Simulation summary

## MoCrO5S (Pm)
HSEsol results
theoretical Eg^dir: 2.218 eV

## ordered Hf0.5Zr0.5S2 (I-4m2)
HSE06@PBE results
theoretical Eg^dir: 1.676 eV

## SnPtS3Se (P3m1), under biaxial strain of +1.6% in the (0001) plane, other dimensions fixed
GW (G₀W₀@PBE) results
theoretical Eg^dir: 1.746 eV

## ordered InBr0.5I0.5 (Cm)
HSE06@PBE results
theoretical Eg^dir: 1.040 eV

## boron subphosphide (R-3m)
DFT-PBEsol results
theoretical Eg^dir: 2.435 eV

## Hf2Pt2Se3S5, sheet
HSE06@PBE results
theoretical Eg^dir: 1.946 eV

## ZrRuN2 (R-3m), +1.2% shear, axes [0001] and [1-100]
HSE06@PBE results
theoretical Eg^dir: 1.857 eV

## CsHClF (Ima2), under biaxial strain of -1% in the (010) plane
HSE06@PBE results
theoretical Eg^dir: 6.663 eV

## ordered AlTe0.5Se0.25S0.25 (P3m1)
GW (G₀W₀@PBEsol) results
theoretical Eg^dir: 2.070 eV

## BaPbTi2O6 (I4mm), under biaxial strain of +1.6% in the (001) plane
GLLB-SC results
theoretical Eg^dir: 3.652 eV

## nitratine (sodium nitrate), under biaxial strain of +1.2% in the (0001) plane
HSE06@PBE results
theoretical Eg^dir: 5.451 eV

## tungsten disulfide (P6_3/mmc)
DFT-PBEsol results
theoretical Eg^dir: 1.816 eV
experiment: smallest direct gap 1.97 eV (spectroscopic ellipsometry)